## SrPdO3 (Pnma), (121) surface
r2SCAN+rVV10 results
surface energy γ: 1.53 J/m²

## Zn2TiGeN4 (001) surface (I-4)
DFT (r2SCAN) results
remark: may be polar
surface energy γ: 2.19 J/m²

## Cu12Ti4SiO16 (I23)
r2SCAN with independent particles and HSE06's gap, at long wavelengths results
IPA birefringence Δn(0) in the static limit: 0.000
index of refraction n(λ → ∞) at the independent-particle level: 1.85

## Lu5Pb3Ge (C2/m), (131) surface
DFT (r2SCAN) results
surface energy γ: 1.14 J/m²

## Y3C12Se2 (P-3m1)
rev-vdW-DF2 results
formation energy per atom: -0.46 eV/atom

## FeAuO2 (P63/mmc)
r2SCAN+U results
formation energy per atom: -1.09 eV/atom

## WMo3As8Te8 (P3m1)
hybrid DFT (HSE06) results
theoretical electronic band gap: 1.02 eV

## HfZrN2 (R-3m)
DFT (r2SCAN) results
room-temperature resistivity: 18.8 uOhm cm

## orthorhombic Cu8GeS6
DFT (r2SCAN) results
formation energy per atom: -0.24 eV/atom
expt.: formation enthalpy = -0.2943 eV/atom (α, 298 K, EMF)

## zinc-blende CdS, temperature: 300
Boltzmann equation in r2SCAN results
r²SCAN-calculated mean κ_ph at 300 K: 15.2 W/m-K
smallest principal value of the lattice thermal conductivity tensor at 300 K from the Boltzmann transport equation with r²SCAN: 15.16 W/m-K
r2SCAN Boltzmann-transport lattice thermal conductivity anisotropy (highest/lowest direction) at 300 K: 1.00
average frequency-normalised phonon linewidth at 300 K (Boltzmann transport, r2SCAN): 0.80 %
wave-like tunneling fraction of the lattice thermal conductivity at 300 K from the Boltzmann transport equation with r2SCAN: 0.69 %
expt.: CdS (P63mc): thermal conductivity = 20 W/(m K) (283 K, handbook value)

## B2 NiGa (Pm-3m)
DFT (r2SCAN) results
magnetic moment: 0.00 μ_B/atom

## GaAlSi2As2 (P63mc)
TASK results
theoretical direct–fundamental bandgap difference (TASK): 0.12 eV

## ThScRu4 (F-43m)
DFT (r2SCAN) results
electron group velocity at the Fermi surface: 3.49 10⁵ m/s

## Ba4GeAs4 (P-43n), temperature: 300
Boltzmann equation in r2SCAN results
r2SCAN BTE lattice thermal conductivity at 300 K, averaged over x, y and z: 1.26 W/m-K
smallest principal value of the lattice thermal conductivity tensor at 300 K from the Boltzmann transport equation with r²SCAN: 1.26 W/m-K
r2SCAN Boltzmann-transport lattice thermal conductivity anisotropy (highest/lowest direction) at 300 K: 1.00
mean phonon Γ/ω (r2SCAN, 300 K): 2.2 %

## Sc4SiTe3 (P2/c)
linear response in r2SCAN results
electron-phonon coupling constant λ: 0.21

## layered LiRhO2 (R-3m)
DFT (r2SCAN) results
volume per atom: 9.4 A^3/atom